DFT results

* Co3Zn2Ge2 (0001) (R-3m, No. 166), 19.3 Å thick film: DFT (r2SCAN) surface energy per unit area 1.45 J/m²
* Sr2Pt4GaAl3 (P-4m2), neutral Pt-on-Al antisite (4-fold site), 30-atom cell: DFT (r2SCAN) D(E) averaged from about 0.4 eV below to about 0.4 eV above EF 0.418 states/eV per atom
* Hf3ZrN (Pm-3m, No. 221): DFT (r2SCAN) lattice parameter a 4.510 Å, density 11.60 g/cm³, mean distance to the closest neighbouring atom 2.442 Å, average distance d_avg from Zr to the 12 nearest atoms 3.189 Å
* Pb2SnSTe2 (P3m1), (11-20) surface, 11.0 Å film: DFT (r2SCAN) surface energy per unit area 0.30 J/m²
* Sn2Ge3Si3 (Amm2), Pb substituting for Sn, 1 in 8: DFT-PBEsol substitution energy E_sub 0.71 eV
* VInF3 (010) (C2/m, No. 12), 8.0 Å thick film: HSEsol magnetic moment per atom 0.50 Bohr magnetons per atom
* HfTa3Nb2N6 (P3m1, No. 156), V_Hf^{0} defect, calculated in a cell of 48 atoms: DFT-PBEsol D(E) averaged from about 0.4 eV below to about 0.4 eV above EF 0.244 states/eV per atom
* MgIn2As2 (10-10) (P63/mmc, No. 194), 10.5 Å thick film: DFT-PBEsol surface energy per unit area 0.97 J/m²
* La2Pt2In (P4/mbm), (100) surface, 11.8 Å film: PET-MAD-S 1.6 (machine-learned potential) surface energy per unit area 1.20 J/m²
* HfTiS4 (P21), (001) surface, 12.2 Å film: DFT (r2SCAN) ionisation energy 5.64 eV
* Sc3CuZn2CdSi2 (Amm2, No. 38): hybrid DFT (HSE06) (remark: doubtful: it includes the strain energy of another functional's geometry) heat of formation -0.57 eV per atom
* FrKCl2 (R-3m, No. 166), V_Cl^{0} defect, calculated in a cell of 28 atoms: mTASK calculated width of the largest electronic gap close to EF 5.083 eV, calculated occupied-unoccupied gap 3.592 eV
* K2Cd3SnP4 (Cm), (010) surface, 8.6 Å film: hybrid DFT (HSE06) ionisation energy 4.53 eV
* MoMnIr2 (P4/mmm, No. 123), V_Mo^{0} defect, 32-atom simulation cell, with respect to the elemental phases: PET-OMat-S (machine-learned potential) E_f 2.21 eV
* CaMg8Rh4 (I4/mmm, No. 139), Pd_Rh defect, doped with 6.25% palladium: DFT (r2SCAN) (remark: doubtful: the average over energy may be far from the value at the Fermi level itself, and can even change the other way) D(E) averaged from about 0.4 eV below to about 0.4 eV above EF 0.464 states/eV per atom
* Ge3Si2C (11-20) (P3m1, No. 156), 9.2 Å thick film: DFT (r2SCAN) mean distance to the closest neighbouring atom 2.169 Å, geometric slab thickness excluding atomic radii 8.648 Å, shortest interatomic distance 1.858 Å
* Zr4Ag (I4/m, No. 87): DFT-PBEsol lattice parameter a 7.101 Å, lattice parameter c 4.145 Å, density 7.513 g/cm³, mean distance to the closest neighbouring atom 3.000 Å, shortest interatomic distance 2.978 Å
* CuTa2O6 (P-1, No. 2), Hf_Ta defect, substituted fraction x = 1/8: r2SCAN+rVV10 (remark: not the ground state) total spin magnetic moment of the cell 3 μ_B, largest single-site spin moment (m_max) 0.687 μ_B
* ZrNbTaAu2 (Cmcm, No. 63): DFT-PBEsol polycrystalline P-wave velocity 4.330 km/s, vt (polycrystal) 2.131 km/s, Debye temperature from elastic wave velocities 271.7 K
* Pd3Te4 (Fd-3m), S substituting for Te, 3.12% S: DFT (r2SCAN) D(E) averaged from about 0.4 eV below to about 0.4 eV above EF 0.530 states/eV per atom
* TaPd2 (Immm), (010) surface, 5.8 Å film: PBEsol+DMFT calculated electronic band gap 0.00 eV
* TaFe2Ni9 (P4/mmm): DFT-PBEsol lattice parameter a 3.548 Å, lattice parameter c 10.57 Å
* beta-PbO2 (P42/mnm), Au substituting for Pb, 1 in 8: vdW-DF2 substitution energy E_sub 2.97 eV
* ZrNbCAs (P-3m1, No. 164): PET-OMat-S (machine-learned potential) lowest zone-center optical phonon frequency (negative if imaginary) 101.8 cm⁻¹
* Rb2SnBr2Cl4 (I4/mmm): HISS average volume per atom 31.7 Å^3/atom
* KCuHfS3 (Cmcm, No. 63), Ti_Hf defect, substituted fraction x = 1/6: RS-DDH calculated width of the largest electronic gap close to EF 1.372 eV, calculated occupied-unoccupied gap 1.372 eV [observed: KCuHfS3 (Cmcm): optical gap = 1.7 eV (roughly, at an unstated temperature, by diffuse reflectance, on a powder)]
* RbScTe2 (11-20) (P63/mmc, No. 194), 4.3 Å thick film: r2SCAN+D3(BJ) surface energy per unit area 0.33 J/m²
* ZrCoSi (100) (Pnma, No. 62), 16.0 Å thick film: hybrid DFT (HSE06) (remark: doubtful: it includes the strain energy of another functional's geometry) surface energy per unit area 2.43 J/m²
* rhombohedral Bi2Se3 (R-3m), Ta substituting for Bi, 1 in 14: DFT (LDA) (remark: doubtful: the moment doesn't fit the electron count, so bands are partly filled on this k-mesh) calculated width of the largest electronic gap close to EF 0.682 eV, calculated occupied-unoccupied gap 0.000 eV [observed: undoped Bi2Se3 (tetradymite, R-3m): band gap = 0.27 eV (298 K)]
* Sr2AuBi, film with its surfaces parallel to the (110) planes, ~8 Å thick, outermost Bi replaced by As: hybrid DFT (HSE06) calculated min. direct gap 0.627 eV
* V2CS2 (P-3m1, No. 164): r2SCAN+D3(BJ) D(E) averaged from about 0.4 eV below to about 0.4 eV above EF 0.348 states/eV per atom
* MoSi3C4 (Pmm2, No. 25), V_Mo^{0} defect, 32-atom simulation cell, with respect to the elemental phases: optB88-vdW (remark: doubtful: it includes the strain energy of another functional's geometry) E_f 2.23 eV